DFT results

According to DFT (PBEsol), a (10-10) film of Ta2GaC (about 8 Å thick (on the ordered crystal's own axes), with Li for the outermost Ga) has a density of states within about 0.2 eV of the Fermi level of 0.542 states/eV per atom. According to SevenNet-l3i5 (machine-learned potential), Ta3Nb3HgSn in R3 has a bulk modulus of 175 GPa. At the DFT (PBE) level, Sr on the Ba site in monoclinic BaSnS2 in P2_1/c, monoclinic (1 of 8 replaced) shows a substitution energy of 0.12 eV. According to MACE-MPA-0 (machine-learned potential), the (100) surface plane of tetragonal LaCuOSe (lanthanum copper oxyselenide) in P4/nmm, tetragonal (t_film = 4.1 Å) has a surface energy of 0.55 J/m2. At the DFT-LDA level, a neutral Ta-site vacancy in cubic ordered Ta3Sn0.5Ge0.5 in Pm-3, cubic (relative to the pure elements, supercell of 32 atoms) (remark: doubtful: it includes the strain energy of another functional's geometry) shows a formation energy of 2.24 eV. At the PET-OMat-S (machine-learned potential) level, tetragonal Pd3Pt5 in I4/mmm, tetragonal shows a shear modulus (Hill average) of 44.14 GPa, a Young's modulus (Hill average) of 123.9 GPa, a highest zone-centre vibration of the computed cell of 213.2 cm⁻¹, an energy of mixing from Pt and Pd in the Fm-3m structure of -44.50 meV/atom, a Poisson's ratio (Hill average) of 0.404 and a longitudinal speed of sound in a polycrystal of 3.961 km/s. Experiment gives ZnAl2Se4 (I-4) a band gap of 3.52 eV (13 K, optical energy gap). At the PBE0@PBE level, defect chalcopyrite zinc aluminum selenide shows a calculated widest gap near the Fermi level of 3.901 eV and a calculated gap between filled and empty levels of 3.901 eV. According to HSE06@PBE, a two-dimensional crystal of orthorhombic ordered GeS0.25Se0.75 in Pmc2_1, orthorhombic (1L nanosheet) has an ionization energy of 4.76 eV. At the DFT (PBE) level, the (10-10) surface of HfZrN2 in R-3m (3.7 Å film) (remark: doubtful: it includes the strain energy of another functional's geometry) shows a surface energy of 2.65 J/m2. At the DFT (PBE) level, a neutral O vacancy (next to 2 Zr) in Pb2ZrTiO6 in Pmm2 (30-atom cell, from the pure elements) shows a formation energy of 5.10 eV. According to DFT (PBEsol), orthorhombic LaCuPt4 in Cmmm, orthorhombic has a formation energy of -0.68 eV/atom. At the DFT-LDA level, B20 ruthenium monosilicide (001) (t_film = 9.5 Å) shows a work function of 4.90 eV.